Computed values

formula & space group & case & theory & remark & result & measured \\
\hline
CsYIn$_{2}$Br$_{6}$ & R3 & Cl at the Br position (Cl$_{\mathrm{Br}}$) (site 1 of 2), 1/18 substitution & hybrid DFT (HSE06) & - & calculated maximum gap around the Fermi energy 3.576 eV; calculated highest occupied to lowest unoccupied eigenvalue gap 3.576 eV & - \\
Ag$_{2}$S$_{2}$O$_{7}$ & P$\bar{1}$ & Cu at the Ag position (Cu$_{\mathrm{Ag}}$) (5-fold site), 1/8 substitution & RS-DDH+SOC & - & calculated maximum gap around the Fermi energy 4.922 eV; calculated highest occupied to lowest unoccupied eigenvalue gap 4.922 eV & - \\
H$_{2}$Pb$_{3}$O$_{3}$I$_{2}$ & P$\bar{1}$ & - & DFT (LDA) & - & calculated maximum gap around the Fermi energy 2.123 eV; calculated highest occupied to lowest unoccupied eigenvalue gap 2.123 eV & - \\
Mg$_{3}$Pb$_{5}$S$_{7}$Se & Cm & neutral vacancy on the S sublattice (V$_{\mathrm{S}}$) (site 5 of 7), simulation box of 48 atoms & hybrid DFT (HSE06) & - & calculated maximum gap around the Fermi energy 0.205 eV; calculated highest occupied to lowest unoccupied eigenvalue gap 0.000 eV & - \\
HfTaS2Se2 & - & substitutional vanadium impurity at the Hf site in a sheet, sublattice concentration 1/6 & hybrid DFT (HSE06) & - & calculated maximum gap around the Fermi energy 0.606 eV; calculated highest occupied to lowest unoccupied eigenvalue gap 0.606 eV; total spin moment per cell 1 μ_B; maximum spin magnetic moment on a single atom 2.312 μ_B & - \\
In$_{3}$Al$_{4}$N$_{7}$ & Imm2 & P at the N position (P$_{\mathrm{N}}$) (next to 3 Al and 1 In), 1/14 substitution & hybrid DFT (HSE06) & - & calculated maximum gap around the Fermi energy 1.683 eV; calculated highest occupied to lowest unoccupied eigenvalue gap 1.683 eV & - \\
Cd$_{2}$SSe & P$\bar{4}$m2 & - & RS-DDH & - & calculated maximum gap around the Fermi energy 1.844 eV; calculated highest occupied to lowest unoccupied eigenvalue gap 1.844 eV & - \\
In$_{2}$Ga$_{4}$P$_{3}$As$_{3}$ & P$\bar{4}$m2 & - & mBEEF & - & calculated maximum gap around the Fermi energy 1.063 eV; calculated highest occupied to lowest unoccupied eigenvalue gap 1.063 eV & - \\
Mg$_{2}$GaPN$_{4}$ & Pmn2$_{1}$ & - & hybrid DFT (HSE06) & - & calculated maximum gap around the Fermi energy 4.063 eV; calculated highest occupied to lowest unoccupied eigenvalue gap 4.063 eV & - \\
akimotoite (MgSiO$_{3}$) & R$\bar{3}$ & Re at the Mg position (Re$_{\mathrm{Mg}}$), 1/14 substitution & hybrid DFT (HSE06) & - & calculated maximum gap around the Fermi energy 3.669 eV; calculated highest occupied to lowest unoccupied eigenvalue gap 2.169 eV; total spin moment per cell 1 μ_B & undoped MgSiO3 (enstatite, Pbca): band gap = 8.8 eV (300 K, normal-incidence specular reflectance) \\
MgZn$_{5}$SSe$_{5}$ & Pm & neutral vacancy on the Se sublattice (V$_{\mathrm{Se}}$) (site 2 of 5), simulation box of 24 atoms & N12-SX & - & calculated maximum gap around the Fermi energy 2.091 eV; calculated highest occupied to lowest unoccupied eigenvalue gap 2.091 eV & - \\
LaYCu$_{2}$O$_{4}$ & P$\bar{3}$m1 & - & DFT (PBEsol) & - & calculated maximum gap around the Fermi energy 2.474 eV; calculated highest occupied to lowest unoccupied eigenvalue gap 2.474 eV & - \\
BaMnAs$_{2}$O$_{8}$ & C2/m & - & hybrid DFT (HSE06) & not the ground state & calculated maximum gap around the Fermi energy 3.217 eV; calculated highest occupied to lowest unoccupied eigenvalue gap 3.217 eV; maximum spin magnetic moment on a single atom 2.700 μ_B & - \\
Cd$_{3}$HgS$_{3}$Te & Pmm2 & Cl at the S position (Cl$_{\mathrm{S}}$) (site 2 of 3), x_Cl = 8.33% & hybrid DFT (HSE06) & - & calculated maximum gap around the Fermi energy 0.856 eV; calculated highest occupied to lowest unoccupied eigenvalue gap 0.000 eV & - \\
LaCuO$_{2}$ & P6$_{3}$/mmc & Co at the Cu position (Co$_{\mathrm{Cu}}$), 1/8 substitution & DFT (PBEsol) & doubtful & calculated maximum gap around the Fermi energy 0.586 eV & - \\
Rb$_{2}$TaSCl$_{5}$ & I4mm & - & r2SCAN+rVV10 & - & calculated maximum gap around the Fermi energy 2.489 eV; calculated highest occupied to lowest unoccupied eigenvalue gap 2.489 eV & - \\
Na$_{2}$Pd$_{3}$O$_{4}$ & Immm & neutral vacancy on the Na sublattice (V$_{\mathrm{Na}}$), simulation box of 36 atoms & DD-RSH-CAM & doubtful & calculated maximum gap around the Fermi energy 2.200 eV; total spin moment per cell 0.500 μ_B; maximum spin magnetic moment on a single atom 0.072 μ_B & - \\
PbVO$_{3}$Cl & Pnma & neutral vacancy on the O sublattice (v$_{\mathrm{O}}$) (2-fold site), simulation box of 48 atoms & DD-RSH-CAM & doubtful & calculated maximum gap around the Fermi energy 3.550 eV & undoped PbVO3Cl (Pnma): band gap = 2.25 eV (powder, diffuse reflectance) \\
ferroelectric LiTaO$_{3}$ & R3c & - & hybrid DFT (HSE06) & - & calculated maximum gap around the Fermi energy 5.293 eV; calculated highest occupied to lowest unoccupied eigenvalue gap 5.293 eV & band gap = 4.7 eV \\
MnCoO$_{4}$ & C2/m & Tc at the Mn position (Tc$_{\mathrm{Mn}}$), 1/6 substitution & HISS & - & calculated maximum gap around the Fermi energy 1.837 eV; calculated highest occupied to lowest unoccupied eigenvalue gap 0.758 eV; total spin moment per cell 18 μ_B; maximum spin magnetic moment on a single atom 2.821 μ_B & - \\
B-Nb2O5 & C2/c & V substituting for Nb, 12.5% V & r2SCAN+D3(BJ)-ATM+SOC & - & calculated maximum gap around the Fermi energy 2.611 eV; calculated highest occupied to lowest unoccupied eigenvalue gap 2.611 eV & undoped Nb2O5 (amorphous): band gap = 3.4 eV \\
Nb4Rh5As5 & C2 & Ni substituting for Rh (7-fold site), 1 in 10 & DFT (r2SCAN) & - & calculated maximum gap around the Fermi energy 1.014 eV; calculated highest occupied to lowest unoccupied eigenvalue gap 0.000 eV & - \\
Sc$_{2}$VO$_{5}$ & I$\bar{4}$ & Ta at the vanadium position (Ta$_{\mathrm{V}}$) (4-fold site), 1/5 substitution & hybrid DFT (HSE06) & doubtful & calculated maximum gap around the Fermi energy 1.850 eV & - \\
In$_{2}$GaP$_{2}$Sb & I$\bar{4}$m2 & Cd at the In position (Cd$_{\mathrm{In}}$), 1/10 substitution & hybrid DFT (HSE06) & - & calculated maximum gap around the Fermi energy 0.316 eV; calculated highest occupied to lowest unoccupied eigenvalue gap 0.000 eV & - \\
AlN & Fm$\bar{3}$m & - & hybrid DFT (HSE06) & - & calculated maximum gap around the Fermi energy 6.089 eV; calculated highest occupied to lowest unoccupied eigenvalue gap 6.089 eV & AlN (phase not stated): band gap = 6.2 eV (extrapolated to 0 K, Varshni fit) \\
B3 BeSe & - & Bi at the Se position (Bi$_{\mathrm{Se}}$), 1/27 substitution & DFT (r2SCAN) & - & calculated maximum gap around the Fermi energy 1.947 eV; calculated highest occupied to lowest unoccupied eigenvalue gap 0.000 eV & undoped BeSe (F-43m): band gap = 4.2 eV \\
hexagonal LaBr$_{3}$ & - & I at the Br position (I$_{\mathrm{Br}}$), 1/18 substitution & GW (G0W0 from r2SCAN) & - & calculated maximum gap around the Fermi energy 5.637 eV; calculated highest occupied to lowest unoccupied eigenvalue gap 5.637 eV & undoped LaBr3 (P63/m): band gap = 5.9 eV \\
K$_{2}$ScTlI$_{6}$ & R3 & neutral Tl antisite on the I site (Tl$_{\mathrm{I}}$) (site 1 of 2), simulation box of 30 atoms & hybrid DFT (HSE06) & - & calculated maximum gap around the Fermi energy 2.122 eV; calculated highest occupied to lowest unoccupied eigenvalue gap 0.000 eV; total spin moment per cell 0.000 μ_B; maximum spin magnetic moment on a single atom 0.204 μ_B & - \\
MgBe$_{2}$Te$_{3}$ & Cc & - & DFT (PBEsol) & - & calculated maximum gap around the Fermi energy 1.917 eV; calculated highest occupied to lowest unoccupied eigenvalue gap 1.917 eV & - \\
Bi$_{3}$InS$_{6}$ & Cm & I at the S position (I$_{\mathrm{S}}$) (site 3 of 6), 1/18 substitution & HSE06+D3(BJ) & - & calculated maximum gap around the Fermi energy 1.494 eV; calculated highest occupied to lowest unoccupied eigenvalue gap 0.000 eV & - \\
Sn$_{7}$ZnO$_{8}$ & Amm2 & Al at the Sn position (Al$_{\mathrm{Sn}}$) (site 2 of 5), 1/14 substitution & HSE06+D3(BJ) & - & calculated maximum gap around the Fermi energy 0.716 eV; calculated highest occupied to lowest unoccupied eigenvalue gap 0.000 eV & - \\
SrMnTeO6 & P312 & neutral O interstitial, 27-atom cell & hybrid DFT (HSE06) & - & calculated maximum gap around the Fermi energy 2.947 eV; calculated highest occupied to lowest unoccupied eigenvalue gap 2.947 eV; total spin moment per cell 9 μ_B; maximum spin magnetic moment on a single atom 2.750 μ_B & - \\